crystal & space group & system & experiment & functional & remark & computed smallest direct gap [eV] \\
\hline
wurtzite BP & P63mc & - & BP (F-43m): smallest direct gap 4.25 eV (film, photo- and electroreflectance) & GLLB-SC & - & 3.352 \\
Pt$_{4}$Tl$_{2}$Bi$_{3}$Br$_{3}$ & - & 2D sheet & - & GLLB-SC & - & 2.310 \\
hexagonal indium monotelluride (InTe) & #194 & - & InTe (P63/mmc): band gap 2.1 eV (film, 1 layer, scanning tunnelling spectroscopy) & DFT (LDA) & doubtful: the gap is so narrow that the bands may be crossed or inverted & 0.113 \\
wurtzite beryllium selenide & - & (0001) biaxial strain, ε = -3% & unstrained BeSe (zincblende, F-43m): smallest direct gap 5.5 eV (direct gap at zone centre) & HSE06@PBE & - & 4.956 \\
trigonal TiSnS$_{4}$ & #164 & (0001) biaxial strain, ε = +0.8% & - & GW (G₀W₀@PBE) & - & 1.504 \\
LaBiAl2O6 & P-3m1 & - & - & DFT-PBEsol & - & 2.472 \\
hexagonal B$_{6}$N$_{5}$As & #189 & - & - & HSE06@PBE & - & 1.560 \\
Hf2Zr3O10 & I4/mmm & - & - & TPSS & - & 3.611 \\
KBiCl4 & - & sheet & - & DFT-PBE & - & 2.930 \\
In2PAs & P-4m2 & - & - & hybrid DFT (HSE06) & - & 0.924 \\
trigonal GeSi$_{3}$ & #156 & - & - & B3LYP & - & 1.986 \\
monoclinic W$_{3}$MoSe$_{6}$Te$_{2}$ & #6 & - & - & DFT (r2SCAN) & - & 1.135 \\